We ran BEEF-vdW on a neutral Zn vacancy (V(Zn)) in Sr₄Zn [No. 221] (supercell size: 35 atoms) and found that its density of states N(E) averaged over approximately E_F ± 0.4 eV is 1.366 states/eV per atom. When WVS₄ [No. 51] is calculated with rev-vdW-DF2, the calculated E_g is 0.00 eV. We ran r2SCAN0 on a neutral Au vacancy (V(Au)) (site 2 of 2) in ScAuO₃ [No. 65] (supercell size: 30 atoms) and found that its calculated largest energy gap near the Fermi level is 3.331 eV, its calculated energy separation between the highest filled and lowest empty states is 3.331 eV, its M_tot per cell is 1 μB and its highest spin moment of any atom is 0.588 μB. When the (100) face of Al₃B₂As₅ [No. 44] (3.7 Å thick layer) is calculated with hybrid DFT (HSE06), the E_vac − E_CBM is 3.78 eV. We ran TM on the (101̄1) face of Y₂Pd₄Sn [No. 166] (7.7 Å thick layer) (remark: doubtful: it includes the strain energy of another functional's geometry) and found that its E_surf is 1.53 J m⁻². As measured, undoped CdS (greenockite, P63mc) has a band gap of 2.4 eV. We ran CAM-B3LYP on a Ti substitutional on Cd (Ti(Cd)) in wurtzite cadmium sulfide (12.5% Ti substitution) (remark: doubtful) and found that its calculated largest energy gap near the Fermi level is 3.461 eV. When the (010) face of Pb₆S₂SeTe₃ [No. 12] (13.2 Å thick layer) is calculated with DFT (PBEsol), the E_vac − E_CBM is 3.86 eV. We ran DFT (PBEsol) on Ag₄Ga₄Se₇S [No. 1] and found that its m_h* (harmonic average over directions) is 0.163 m₀, its shear modulus (VRH average) is 19.16 GPa, its VRH-averaged elastic modulus E is 51.97 GPa, its highest Gamma-point phonon wavenumber of the calculated cell is 336.3 cm^-1, its formation energy referenced to the Pna21 phases of AgGaS₂ and AgGaSe₂ is 0.947 meV atom⁻¹ and its Hill-averaged Poisson ratio is 0.356. When Ba₆PdAu₂Ag [No. 146] is calculated with BEEF-vdW, the density of states N(E) averaged over approximately E_F ± 0.4 eV is 0.735 states/eV per atom. We ran SevenNet-0 (machine-learned potential) on a neutral N vacancy (V(N)) in In₃NP₂ [No. 156] (biaxial ε_∥ = +0.8% in (0001) ({111} in cubic indices), 24 atoms/cell, μ_i from the pure elements) and found that its E_f is -0.42 eV. We ran rigid-ion Morse (force field) on ordered Zr₀.₅Ti₀.₅O₂ [No. 113] and found that its volume per atom is 11.6 Å³/atom. We ran r2SCAN+SOC on Au₆Sn₂Bi₃Sb [No. 38] (remark: doubtful: it includes the strain energy of another functional's geometry) and found that its ΔH_f is 0.00 eV per atom. We ran DFT (r2SCAN) on Ta₆Mo [No. 139] and found that its lattice parameter along the a axis is 3.275 angstrom, its length of lattice vector c is 23.05 angstrom, its volumetric mass density is 15.88 g cm⁻³, its mean NN distance is 2.824 angstrom and its shortest nearest-neighbor distance is 2.792 angstrom. When a neutral S vacancy (V(S)) (site 7 of 7) in CdZn₇S₇Se [No. 6] (relative to the pure elements, supercell of 32 atoms) is calculated with PBEsol+D3(BJ) (remark: doubtful: it includes the strain energy of another functional's geometry), the E_f is 4.41 eV. When a Ge substitutional on Al (Ge(Al)) (site 2 of 5) in Ti₂NbAl₉ [No. 12] (1 out of 27) is calculated with SCAN, the density of states N(E) averaged over approximately E_F ± 0.4 eV is 0.320 states/eV per atom. We ran DFT (PBEsol) on ScAl₂B₃N₆ [No. 157] and found that its mean high-frequency relative permittivity is 5.790, its directionally averaged long-wavelength refractive index is 2.406 and its optical anisotropy Δn (n_e − n_o) is -0.065. We ran DFT (r2SCAN) on a neutral Ta vacancy (V(Ta)) (next to 12 Fe, 3 Mg and 1 Ta) in MgTa₃Fe₈ [No. 156] (supercell size: 36 atoms) and found that its avg. 1NN radial relaxation around the defect (+ outward, − inward) is -0.004 angstrom and its maximum host-atom displacement is 0.167 angstrom. As measured, Cs2NaBiCl6 (Fm-3m) has an optical gap of 3.42 eV (UV-vis absorption). We ran SCAN+rVV10 on elpasolite cesium sodium bismuth chloride and found that its calculated largest energy gap near the Fermi level is 4.038 eV and its calculated energy separation between the highest filled and lowest empty states is 4.038 eV. When a Cu substitutional on Si (Cu(Si)) in LaPd₂Al₄Si [No. 129] (1 out of 4) is calculated with OFR2, the density of states N(E) averaged over approximately E_F ± 0.4 eV is 0.402 states/eV per atom. When a slab cut parallel to the (100) plane of ScAuAg (slab thickness of about 9 Å) is calculated with DFT (PBEsol), the density of states N(E) averaged over approximately E_F ± 0.2 eV is 0.597 states/eV per atom. When the (11-20) surface of Pb3SnO6 [R-3] (11.9 Å film) is calculated with DFT-LDA, the E_vac − E_CBM is 4.57 eV. When TeSeF [P-1] is calculated with SevenNet-0+D3(BJ) (machine-learned potential) (remark: doubtful: it relaxed to a cell whose proportions differ from the given one's by over 8%), the incompressibility is 23 GPa. We ran TASK on a (110) film of InMnI3 (about 8 Å thick (on the ordered crystal's own axes)) (remark: not the ground state) and found that its net magnetization is 1.00 μB/atom. We ran HSE12 on Na₂Li₂HfO₄ [No. 2] and found that its lowest photon energy hν with α ≥ 10 μm⁻¹ is 6.093 eV, its reflectance (589 nm) is 6.682 %, its RI at 589 nm is 1.697, its Im(ñ) at 589 nm is 0.000, its RI at 193 nm is 2.111 and its Im(ñ) at 193 nm is 0.274. When the (110) surface of Ru3PtGeSi3 [P4mm] (6.3 Å film) is calculated with hybrid DFT (HSE06), the E_vac − E_F is 4.97 eV. We ran DFT (r2SCAN) on a neutral O vacancy (site 2 of 4) in La3CuO6 [Cmc21] (40-atom cell) and found that its avg. 1NN radial relaxation around the defect (+ outward, − inward) is 0.533 angstrom and its maximum host-atom displacement is 0.543 angstrom. When an Ag substitutional on Ru (Ag(Ru)) in Mo₂Ru₃Ni₃ [No. 187] (1 out of 9) is calculated with MS0 (remark: doubtful: it includes the strain energy of another functional's geometry), the substitution energy E_sub is 1.46 eV. We ran hybrid DFT (HSE06) on the (0001) surface of Li3As [P63/mmc] (15.6 Å film) and found that its E_vac − E_CBM is 1.79 eV. When the (112̄0) face of Pb₃Sn₂S₂Se₃ [No. 160] (8.4 Å thick layer) is calculated with MS0 (remark: doubtful: it includes the strain energy of another functional's geometry), the E_surf is 0.22 J m⁻². When a Hf substitutional on Sb (Hf(Sb)) in famatinite-type Cu₃SbSe₄ (1 out of 4) is calculated with AM05, the density of states N(E) averaged over approximately E_F ± 0.4 eV is 0.426 states/eV per atom. When PtPd₄Cu₃ [No. 51] is calculated with BEEF-vdW, the density of states N(E) averaged over approximately E_F ± 0.4 eV is 0.899 states/eV per atom. We ran DFT (PBEsol) on the (110) face of NbRu₂Fe [No. 123] (4.4 Å thick layer) and found that its E_surf is 2.40 J m⁻².